Calculated properties

PET-OMat-S (machine-learned potential) predicts that FeNiB<sub>2</sub> [Pmn2<sub>1</sub>, orthorhombic] (remark: doubtful: it relaxed to a cell whose proportions differ from the given one's by over 8%) has a V/N of 7.9 A^3/atom.
MACE-MPA-0 (machine-learned potential) gives Cd<sub>2</sub>AsCl [P3m1, trigonal] a V/N of 31.9 A^3/atom.
MACE-MPA-0+D3(BJ) (machine-learned potential) predicts that Hg<sub>7</sub>S<sub>2</sub>Te<sub>5</sub> [Cm, monoclinic] has a V/N of 32.5 A^3/atom.
r2SCAN gives Al3GaTe4 [I-42m] a V/N of 28.5 A^3/atom.
PBE gives BaTeO<sub>4</sub> [I4<sub>1</sub>/a, tetragonal] a V/N of 17.7 A^3/atom. Measurements on BaTeO4 (P21/c) find a volume of 16.71 Å³/atom (295 K, diffraction).
EAM (force field) gives Pd [Fm-3m] a V/N of 14.7 A^3/atom. As measured, it has a volume of 14.71 Å³/atom (diffraction).
rVV10 gives SnGeSb4Se8 [C2/m] a V/N of 27.6 A^3/atom.
PBEsol gives HfSn<sub>3</sub>Ge<sub>2</sub>Si<sub>2</sub>O<sub>16</sub> [C2, monoclinic] a V/N of 10.1 A^3/atom.
PBE gives GaAl<sub>2</sub>Sb<sub>2</sub>As [Imm2, orthorhombic] a V/N of 27.9 A^3/atom.
PBE predicts that HgS [P6<sub>3</sub>mc, hexagonal] has a V/N of 27.0 A^3/atom. In the lab, HgS (F-43m) shows a volume of 25.05 Å³/atom (diffraction).
PBEsol gives Al<sub>5</sub>GaP<sub>3</sub>As<sub>3</sub> [Cm, monoclinic] a V/N of 21.6 A^3/atom.
PBE gives BeZnO<sub>2</sub> [P3m1, trigonal] a V/N of 9.5 A^3/atom.
PBEsol predicts that RuVO<sub>4</sub> [Cmmm, orthorhombic] has a V/N of 9.9 A^3/atom.
PBEsol predicts that ordered K<sub>0.5</sub>Na<sub>0.5</sub>F [R-3m, rhombohedral] has a V/N of 15.4 A^3/atom.
PBEsol gives ZrLiSiAs [P4/nmm, tetragonal] a V/N of 16.3 A^3/atom.
PBEsol gives Ga<sub>4</sub>As<sub>2</sub>BrCl [Pm, monoclinic] a V/N of 27.0 A^3/atom.